Calculated properties

crystal	symmetry	system	measured	theory	remark	result
InYAl2N4	P-42m	-	-	DFT (PBE)	-	elastic Debye temperature 482.9 K
Mn2Pt3Ni3	Pmmm	-	-	DFT (PBE)	-	net magnetic moment 1.15 μB per atom
ordered Cd0.5Zn0.5Se0.5S0.5	Pmm2	-1% biaxial strain in the (001) plane	-	LDA+U	-	energy relative to the unstrained cell 0.969 meV/atom; mean in-plane stress, positive in tension -0.691 GPa
AlNbO4	I-4m2	on the lattice of TiNbO4	-	DFT (PBEsol)	-	mean distance to the nearest neighbour 1.961 Å; mean distance from the Al site to its 6 nearest neighbours 1.973 Å
AgAuTe	Cmcm	-	-	TPSS	-	calculated band gap 0.00 eV
ScAl3O6	R3	+2.4% uniaxial strain along [0001]	-	MACE-MPA-0 (machine-learned potential)	-	lowest optical phonon at the zone centre (negative if imaginary) 221.2 cm⁻¹
tetragonal tungsten(VI) oxide	P4/nmm	-	a = 5.25, c = 3.915 Å (tetragonal, above 700 °C); WO3 (P21/c): density = 7.27 g/cm³	DFT (PBE)	-	lattice constant a 5.361 Å; lattice constant c 3.994 Å; density 6.708 g/cm³; mean distance to the nearest neighbour 1.839 Å
rocksalt titanium mononitride	Fm-3m	-1% uniaxial strain along [110]	-	DFT (PBE)	-	density of states within about 0.2 eV of the Fermi level 0.426 states/eV per atom; mean Fermi velocity 6.975 10⁵ m/s; energy relative to the unstrained cell 1.393 meV/atom; uniaxial stress, positive in tension -4.481 GPa
Cs2LiGaCl6	P4/mmm	-	-	DFT (PBEsol)	-	formation energy -1.65 eV per atom
HfNbO4	P-4m2	+0.75% uniaxial strain along [100]	-	DFT (PBEsol)	-	volume 10.6 Å³ per atom
ordered Cd0.5Zn0.5O	R3m	+1% uniaxial strain along [0001]	-	PET-OMat-S (machine-learned potential)	without LO-TO splitting	highest zone-center phonon frequency 512 cm⁻¹
bcc rubidium	-	-	volume = 88.14 Å³/atom (77 K, diffraction)	DFT (PBE)	-	volume 91.0 Å³ per atom
HfZrO4	Pc	+0.8% uniaxial strain along [010]	-	GW (G0W0@PBE)	-	calculated band gap 5.63 eV
YSc2In2N5	R3m	+2.4% biaxial strain in the (0001) plane, other dimensions held	-	PET-OMat-S (machine-learned potential)	-	energy relative to the unstrained cell 18.51 meV/atom; mean in-plane stress, positive in tension 9.257 GPa
titania	P3_121	+0.5% uniaxial strain along [11-20]	-	GFN1-xTB (tight binding)	-	energy relative to the unstrained cell 0.062 meV/atom; uniaxial stress, positive in tension 0.219 GPa
Pt2InP	Pmn2_1	-	-	DFT (PBEsol)	-	density 13.23 g/cm³; mean distance to the nearest neighbour 2.460 Å; lattice constant a 3.494 Å; lattice constant b 6.459 Å; lattice constant c 5.960 Å; mean distance from the P site to its 6 nearest neighbours 2.493 Å